Computed values

Within SevenNet-0 (machine-learned potential), tetragonal RhCs$_2$Cl$_2$Br$_4$ in I4/mmm, no. 139 is found to have an elastic stiffness c44 of 3.11 GPa, a polycrystalline Poisson's ratio ν (Hill average) of 0.369, a longitudinal acoustic velocity (polycrystalline average) of 1.822 km/s, a transverse elastic wave velocity in the polycrystal of 0.830 km/s and a Debye temperature Θ$_D$ from the average sound velocity of 84.41 K.

orthorhombic Cu$_5$Ni$_6$Co in Immm, no. 71 was studied in SevenNet-l3i5 (machine-learned potential), where its formation energy per atom equals 0.03 eV per atom.

orthorhombic MgCd$_3$S$_2$Se$_2$ in Cmmm, no. 65 (+1% uniaxial strain parallel to [010]) was studied in MACE-MPA-0 (machine-learned potential), where its elastic strain energy equals 0.550 meV atom⁻¹ and its uniaxial stress σ (positive in tension) equals 0.800 GPa.

Within optB88-vdW, Lu2TeS in R3m is found to have a B$_0$ of 83 GPa.

Within PBEsol, Ti3SnO8 in P2 (+1.5% uniaxial strain along [100]) is found to have a m$_h$* (harmonic average over directions) of 2.171 m_0, an elastic strain energy of 1.264 meV atom⁻¹ and a uniaxial stress σ (positive in tension) of 2.733 GPa.

Within HSE06, TaNbCo6 in Pmm2 is found to have a formation energy per atom of -0.08 eV per atom.

trigonal Al$_6$TeSe$_2$S$_3$ in P3m1, no. 156 was studied in MACE-MPA-0+D3(BJ) (machine-learned potential) (remark: without LO-TO splitting), where its ω$_{max}$(Γ) equals 413 cm^-1.

monoclinic BiLuSr$_2$O$_6$ in C2/m, no. 12 (under biaxial strain of +0.8% in the (010) plane) was studied in HSE06, where its calculated band gap E$_g$ equals 3.59 eV.

Within SevenNet-l3i5 (machine-learned potential), monoclinic KCsO$_2$ in C2/c, no. 15 is found to have a V/N of 23.7 A^3/atom.

Within BEEF-vdW, tetragonal CdNi$_6$Ta in P4/mmm, no. 123 ((001)-plane biaxial strain: -3%, cell clamped out of plane) is found to have a calculated band gap E$_g$ of 0.00 eV.

orthorhombic CuC$_2$N$_3$ in Pnma, no. 62 was studied in PBEsol (remark: doubtful), where its m$_h$* (harmonic average over directions) equals 1.116 m_0.

cubic VSrO$_3$ was studied in r²SCAN+SOC, where its net magnetic moment μ equals 0.20 μB/atom.

In the lab, unstrained AuTi (TiCu type (B11), P4/nmm) shows a = 3.33 Å (room-temperature phase). α-AuTi (under biaxial strain of +1.5% in the (110) plane) was studied in r2SCAN, where its a-axis length equals 3.336 Å, its lattice parameter c equals 6.182 Å, its crystallographic density D$_x$ equals 11.82 g/cm^3, its average nearest-neighbor distance equals 2.710 Å, its shortest Ti nearest-neighbour distance equals 2.710 Å and its d$_{max}$ from Ti to its first coordination shell equals 3.336 Å.

Within r2SCAN, V2Cr2C3 in C2/m (+1% biaxial strain in the (001) plane) is found to have a V/N of 9.9 A^3/atom.

When Ga2O3 (beta (monoclinic), C2/m) is measured, the band gap is 4.7 eV (XPS O 1s energy loss). Within r2SCAN, bixbyite Ga$_2$O$_3$ is found to have a calculated band gap E$_g$ of 3.17 eV.

Within r2SCAN, tetragonal Cu$_2$SrSiS$_4$ in P-42c, no. 112 is found to have a m$_h$* (harmonic average over directions) of 1.558 m_0.